Within GFN1-xTB (tight binding), SiSn₃ (space group P3m1, trigonal) is found to have a maximum zone-centre vibrational frequency of the computational cell of 336.1 cm-1 and an enthalpy of mixing ΔH_mix with respect to pure P63/mmc silicon and P63/mmc tin of 93.14 meV atom⁻¹.
Ga_B⁰ in BGaP₂ (space group R3m, rhombohedral) (28-atom simulation cell, with respect to the elemental phases) was studied in SevenNet-l3i5+D3(BJ) (machine-learned potential), where its formation energy equals -1.06 eV.
Within DFT-LDA, a (110)-oriented Heusler Co₂MnSi surface (t_film = 3.9 Å) (remark: doubtful) is found to have a spin polarisation near the Fermi level of 20.05 %.
A neutral N-on-As antisite (site 1 of 3) in B2NAs (space group Pm) (24-atom cell, from the pure elements) was studied in r2SCAN+D3(BJ) (remark: doubtful: it includes the strain energy of another functional's geometry), where its formation energy equals -2.44 eV.
Hf₃MoN₆WZr (space group R3, rhombohedral) was studied in SevenNet-0 (machine-learned potential), where its stiffness matrix element C44 equals 81.64 GPa, its maximum zone-centre vibrational frequency of the computational cell equals 593.7 cm-1, its mixing energy relative to Hf₃ZrMo₂N₆ and Hf₃ZrW₂N₆ in the R3 structure equals -3.317 meV atom⁻¹, its Voigt-Reuss-Hill Poisson ratio ν_VRH equals 0.324, its polycrystalline P-wave velocity equals 5.636 km/s and its polycrystalline transverse sound velocity equals 2.877 km/s.
Within revTPSS, corundum-type gallium oxide is found to have a calculated band gap of 2.40 eV. Experiment gives it a band gap of 5.1 eV (α, corundum).
Within GGA-PBEsol, CdPb₃Rh₂ (space group Fmm2, orthorhombic) is found to have a calculated band gap of 0.00 eV.
Sb_Ge in cristobalite-type germanium dioxide (space group P4₁2₁2, tetragonal) (1/8 substitution) was studied in GGA-PBE, where its net magnetic moment of the simulation cell (spin only) equals 1 Bohr magnetons and its largest atomic spin magnetic moment equals 0.349 Bohr magnetons.
a (11-20)-oriented AlGa₂In₂Sb₅ surface (space group R3m, rhombohedral) (t_film = 4.5 Å) was studied in HSE, where its E_vac − E_VBM equals 5.27 eV.
Ge substituting for Sb in FeSb3 (space group Im-3) (1 in 24) was studied in GGA-PBE, where its energy of substitution equals 0.39 eV.
Within PET-OMat-S (machine-learned potential), GaAl5P6 (space group C2/m) is found to have an average volume per atom of 16.3 Å³/atom.
Within r²SCAN, WNbO4 (space group Cmmm) is found to have a density of states within about 0.4 eV of the Fermi energy of 0.440 states/eV per atom.
Within GGA-PBEsol, high-pressure rhombohedral ClKO₃ is found to have an average volume per atom of 16.3 Å³/atom. Experiment gives ClKO3 (P21/m) a volume of 17.05 Å³/atom (diffraction).
Within r²SCAN, ferroelectric LiTaO3 (space group R3c) is found to have a lattice parameter along the a axis of 5.138 angstrom and a lattice constant c of 13.81 angstrom. In the lab, it shows a = 5.153, c = 13.755 Å (rhombohedral).
CaO₆SrTi₂ (space group I-42m, tetragonal) was studied in HSE (remark: doubtful: it includes the strain energy of another functional's geometry), where its mixing energy relative to SrTiO₃ and CaTiO₃ in the I4/mcm structure equals 7.802 meV atom⁻¹.
a (010)-oriented GeNbScSi surface (space group Pmc2₁, orthorhombic) (t_film = 5.2 Å) was studied in GGA-PBEsol, where its E_vac − EF equals 4.25 eV.